Simulation summary

1. FeCoAl2 in Fm-3m: EAM (force field) volume 13 Å³ per atom
2. LiBa2NbO6 in #225: DFT (PBEsol) volume 14 Å³ per atom
3. AgCuSb in #216, (001) biaxial strain, ε = -3%: LAK volume 21 Å³ per atom
4. chalcopyrite copper indium diselenide in #122, ε_[110] = +0.8%, uniaxial: DFT (PBEsol) volume 24 Å³ per atom; vs observed: unstrained CuInSe2 (I-42d): volume 24.24 Å³/atom (diffraction)
5. Mg3ZnS3Te in #160: DFT (r2SCAN) volume 24 Å³ per atom
6. H4GeNCl3 in #146, P = 0.5 GPa: HSE06+D3 volume 17 Å³ per atom
7. Pb4CdSTe4 in #166, (0001) biaxial strain, ε = -0.8%: DFT (LDA) volume 30 Å³ per atom
8. PdRh2Al3 in P-3m1: PET-OMAD-S (machine-learned potential) volume 13 Å³ per atom
9. ordered AlP0.5Sb0.5 in #156, (0001) biaxial strain, ε = +3%: DFT (r2SCAN) volume 26 Å³ per atom
10. MgGa5 in #189: OFR2 volume 18 Å³ per atom
11. Sr2Ir3Au in #166: PET-OMat-S (machine-learned potential) volume 20 Å³ per atom
12. ordered Zn0.75Hg0.25S in #215: PET-OMat-S (machine-learned potential) volume 22 Å³ per atom
13. ZrPtNi4 in #216, P = 2.5 GPa: HSE12s volume 12 Å³ per atom
14. scandium(III) selenide (Sc2Se3) in #148: DFT (r2SCAN) volume 25 Å³ per atom
15. alpha-germanium telluride in #160: optPBE-vdW volume 29 Å³ per atom; vs observed: GeTe (Fm-3m): volume 26.81 Å³/atom (diffraction)
16. CaSnS3 in #167: DFT (r2SCAN) volume 23 Å³ per atom
17. CaCdAsH in P63mc, +1.5% uniaxial strain along [11-20]: DFT (r2SCAN) volume 20 Å³ per atom
18. ZrW in #227: DFT (PBEsol) volume 18 Å³ per atom
19. ordered Sn0.5Ge0.25Si0.25 in #156: DFT (LDA) volume 26 Å³ per atom
20. GaAl2N3 in #44, (001) biaxial strain, ε = -1%: DFT (r2SCAN) volume 11 Å³ per atom
21. Mo3Cr in #71, (001) biaxial strain, ε = -1%: DFT (PBEsol) volume 14 Å³ per atom
22. Zr2Ti2SnSb in #107: HSE12s volume 20 Å³ per atom
23. Ba2PbSrO4 in #123: r²SCAN+rVV10 volume 19 Å³ per atom
24. In8SnPb in #12: hybrid DFT (HSE06) volume 27 Å³ per atom
25. Ba3PCl3 in #221: DFT (r2SCAN) volume 37 Å³ per atom
26. BeZnSe2 in #115, ε_[001] = +1%, uniaxial: SOGGA volume 19 Å³ per atom
27. Y3AlN in #221: vdW-DF-cx volume 21 Å³ per atom
28. La2Pd2GeAs in #187, P = 2 GPa: rev-vdW-DF2 volume 23 Å³ per atom
29. HfZr5N6 in #123: HSE03+SOC volume 12 Å³ per atom
30. Hf4O2AsTe in P-6m2: HSEsol volume 16 Å³ per atom
31. HgPbS2 in #115, P = 2 GPa: rVV10 volume 30 Å³ per atom
32. YGaF6 in Fm-3m: DFT (LDA) volume 16 Å³ per atom